Calculated properties

According to r²SCAN+U, NiGe2SiO7 in P21, #4 has an atomic volume of 10.6 Å^3/atom.
At the r²SCAN+U level, CaMo2O4 in Fd-3m, #227 shows an atomic volume of 13.7 Å^3/atom.
According to r²SCAN+rVV10, MgNiO3 in R-3 has an atomic volume of 9.2 Å^3/atom.
According to r²SCAN+rVV10, hcp Xe in P63/mmc has an atomic volume of 57.6 Å^3/atom.
According to BEEF-vdW, LiScPt in Cmcm, #63 has an atomic volume of 17.5 Å^3/atom.
According to r²SCAN+rVV10, Rb2GeSbOS3I in P21, #4 has an atomic volume of 30.1 Å^3/atom.
According to r²SCAN+U, Nd2WO6 in P212121, #19 has an atomic volume of 14.8 Å^3/atom. When Nd2WO6 (C2/c) is measured, the volume is 13.86 Å³/atom (diffraction).
According to r²SCAN+rVV10, Tl6Ti2O6S in Pmmn, #59 has an atomic volume of 21.9 Å^3/atom.
According to r2SCAN, Mg5Mo4Re2O24 in P-1, #2 has an atomic volume of 19.2 Å^3/atom.
At the r2SCAN level, Rh2MnGa in Fm-3m, #225 shows an atomic volume of 13.7 Å^3/atom.
According to r2SCAN, TaNiPt2 in I4/mmm, #139 has an atomic volume of 14.5 Å^3/atom.
According to HSE06, Li6C3Br2 in P21/c, #14 has an atomic volume of 14.1 Å^3/atom.
At the r²SCAN+rVV10 level, Ba8PtHf7O24 in C2/m, #12 (non-spin-polarized) shows an atomic volume of 14.7 Å^3/atom.
According to r2SCAN, Rb20Ge5O4 in I222 has an atomic volume of 60.8 Å^3/atom.
At the PBEsol level, CuV2O6 in Pbcn, #60 shows an atomic volume of 9.7 Å^3/atom.
At the r²SCAN+U level, CrNbO4 in P2/c, #13 shows an atomic volume of 10.7 Å^3/atom.
According to r²SCAN+rVV10, Cs3InSb2 in C2/m, #12 has an atomic volume of 43.9 Å^3/atom.
According to vdW-DF-cx, Mg4Sb2Te in R-3m, #166 has an atomic volume of 26.2 Å^3/atom.
At the r2SCAN level, Mn2Ni8Ga3Al2Si in R3m, #160 shows an atomic volume of 11.7 Å^3/atom.
According to r2SCAN, delafossite-type CuTaN2 has an atomic volume of 12.4 Å^3/atom. When CuTaN2 (R-3m) is measured, the volume is 12.38 Å³/atom (293 K, diffraction).
According to r²SCAN+U, maricite NaNiPO4 in Pnma has an atomic volume of 10.5 Å^3/atom.
According to r2SCAN, VCrGa2 in Fm-3m, #225 has an atomic volume of 14.6 Å^3/atom.
According to r2SCAN, CdTa2N4 in Fd-3m, #227 has an atomic volume of 12.8 Å^3/atom.
At the r2SCAN level, Ta3Fe3O in Fd-3m shows an atomic volume of 13.2 Å^3/atom.